First-principles data

Formula; Symmetry; Case; Theory; Remark; Result; observed
β-cristobalite SiO₂; I4̄2d, #122; under uniaxial strain of -1% in the [110] direction; mBEEF; -; atomic volume 15.1 A^3/atom; unstrained SiO2 (P3221): volume 12.57 Å³/atom (diffraction)
Ga₂Na₂OSe₃; C2, #5; +1% [010] uniaxial strain, lateral dimensions fixed; r²SCAN; -; static dielectric constant ε_0 10.5; -
LiO; P42/mnm; -; PET-OMat-S (machine-learned potential); -; lowest optical-branch frequency at the BZ center (negative for an imaginary mode) -50.77 1/cm; -
PtCu; Pmma; -; HSE06; -; atomic volume 13.6 A^3/atom; -
ZrS₂; R3̄m, #166; +0.5% (0001) biaxial strain; MS0; -; computed energy gap 1.34 eV; unstrained ZrS2 (1T, P-3m1): band gap 1.68 eV
NiPt₂W; I4̄m2, #119; -; EAM (force field); doubtful: it relaxed to a cell whose proportions differ from the given one's by over 8%; bulk modulus K 223 GPa; -
Sc3In2Al2N7; R-3m; +1% biaxial strain in the (0001) plane; HSE06; -; computed energy gap 1.79 eV; -
SnSbSe3; R-3; -; SevenNet-0+D3(BJ) (machine-learned potential); doubtful: it relaxed to a cell whose proportions differ from the given one's by over 8%; formation enthalpy -0.28 eV per atom; -
Cu₂SiS₃; Cmc2₁, #36; -; HSE06; -; "lattice parameter a 11.01 angstrom; unit-cell edge length b 6.424 angstrom; lattice constant c 6.058 angstrom; ρ_calc 3.896 g/cm³; avg. NN distance r_NN 2.175 angstrom; distance from silicon to the closest atom in its first coordination shell 2.089 angstrom"; a = 3.684, c = 6.004 Å (high-temperature form, 298 K, on the paper's own axes), density 3.81 g/cm³ (high-temperature form)
Zn₂Ge₂P₃As; C2, #5; -; HSE06; -; "computed E_g^dir 1.983 eV; directional harmonic mean hole mass ⟨1/m_h*⟩⁻¹ 0.229 m_0"; -
RuIrNiAl3; P4mm; -; HSE06; -; computed energy gap 0.00 eV; -
MnGaGe; P4/nmm; -3.6% biaxial strain in the (100) plane; rVV10; -; "electronic DOS in a window of about ±0.2 eV centered on the Fermi energy 0.551 states/eV per atom; spin polarization P close to the Fermi level -46.21 %; maximum local spin moment 1.754 μ_B"; unstrained MnGaGe (Cu2Sb type, P4/nmm): ordered moment 1.66 μB (for Mn, M(I) site)